DFT results

CaZnO2 in P-4m2 by rigid-ion Morse (force field) (remark: doubtful: it relaxed to a cell whose proportions differ from the given one's by over 8%; without LO-TO splitting) → ω_max(Γ) 596 cm⁻¹
HfZr3S8 in P-43m by PBEsol → mean atomic volume 19.9 Å3/atom
PbSi₃ in R3m by PBEsol → mean atomic volume 24.3 Å3/atom
ScInN₂ in R-3m by SevenNet-l3i5 (machine-learned potential) → elastic tensor component C44 84.86 GPa, ν (Hill average) 0.276, aggregate compressional wave velocity VP 6.971 km/s, aggregate shear-wave velocity VS 3.879 km/s, Debye characteristic temperature from elastic data 556.2 K
NbAs in I4₁md by r²SCAN → wavenumber of the lowest-lying optical phonon at the Brillouin zone centre (negative if imaginary) 147.8 cm⁻¹
Al₃P₂As in Pmm2 by PET-MAD-S 1.6 (machine-learned potential) → wavenumber of the lowest-lying optical phonon at the Brillouin zone centre (negative if imaginary) 76.76 cm⁻¹
Na₆O₂BrI in P4/mmm, -0.5% biaxial strain in the (100) plane by MACE-MPA-0 (machine-learned potential) → strain-induced change in total energy 0.218 meV/atom, mean in-plane normal stress in the tension-positive convention -0.333 GPa
GaCl₂ in Pnna by PET-OMat-S (machine-learned potential) → mean atomic volume 31.7 Å3/atom [observed: volume = 27.92 Å³/atom (diffraction)]
Ba₂ZrTiO₆ in P4/mmm, +2% biaxial strain in the (001) plane, other dimensions held by PW91 → conduction-band effective mass 0.68 m0
Sb₂Te₃, freestanding sheet by PBEsol → a-axis lattice constant 4.224 Å, ⟨dNN⟩ 3.005 Å, thickness excluding van der Waals radii 7.334 Å
Al3PSb2 in I-4m2 by r²SCAN (remark: doubtful: it includes the strain energy of another functional's geometry) → formation energy -0.35 eV/atom
Hf₃Si₃N₈ in R-3m by PBEsol → D(E) averaged from about 0.4 eV below to about 0.4 eV above EF 0.055 states/eV per atom
MgZnO2 in P3m1, +1.5% biaxial strain in the (0001) plane by PBE → calculated band gap 1.70 eV [observed: Mg0.5Zn0.5O (alloy): band gap = 4.5 eV (film, metastable solid solution)]
Ge₂Sc₂Te₅ in P-3m1 by rVV10 → mean atomic volume 29.8 Å3/atom
MgSb₂O₅ in Cmcm by PBEsol → mean atomic volume 14.0 Å3/atom
SiGe₇ in P-43m, -1% biaxial strain in the (001) plane by B3PW91 (remark: doubtful: the step to a band edge, which was taken from another method's bands, may not hold here) → calculated band gap 1.08 eV